Calculated properties

[r2SCAN+D3(BJ)] In2GaTeSe2 [Cm], 2D slab, number of layers: 2: calculated smallest direct gap = 1.335 eV
[HSE06] Mg2HgSe3 [Cc]: calculated smallest direct gap = 2.149 eV
[HSE06] Ge2STe [P21/m], (100) surface, 5.8 Å film (remark: doubtful: the cell's symmetry or starting geometry may have kept it from a lower structure): calculated smallest direct gap = 1.421 eV
[HSE06] LiScF4 [I41/a], (001) surface, 7.5 Å film: calculated smallest direct gap = 8.542 eV
[vdW-DF3-opt2] Bi2OSF2 [Pmc2_1]: calculated smallest direct gap = 2.414 eV
[HISS] CdHgS2 [P-4m2], (100) surface, 14.5 Å film: calculated smallest direct gap = 2.004 eV
[r2SCAN] Li2O (101) surface [P4_2/mnm], t_film = 10.0 Å: calculated smallest direct gap = 3.354 eV
[PBEsol] Ca2AlNbO6 [P2_1/c]: calculated smallest direct gap = 3.688 eV
[r2SCAN] Cs2SrPb2Se4 (100) surface [C2/m], t_film = 8.3 Å: calculated smallest direct gap = 1.945 eV
[HSE06] CaTa2O6 [C2/m]: calculated smallest direct gap = 5.897 eV
[r2SCAN] BeZn2S3 (010) surface [Imm2], t_film = 21.9 Å: calculated smallest direct gap = 3.492 eV
[WC] ramsdellite-type TiO2 (100) surface, t_film = 18.8 Å: calculated smallest direct gap = 2.778 eV [lab value: bulk TiO2 (anatase, I41/amd): smallest direct gap = 3.98 eV (experiment quoted from earlier work)]